HSE06@PBE run on Bi₂SO₅ [Aem2] finished: theoretical width of the largest electronic gap close to E_F = 3.909 eV, theoretical energy gap between occupied and unoccupied states = 3.909 eV
HSE06 run on CoC₂N₂S₂ [C2/m] (remark: doubtful) finished: theoretical width of the largest electronic gap close to E_F = 1.358 eV; vs measured: band gap 3.2 eV (powder, diffuse reflectance)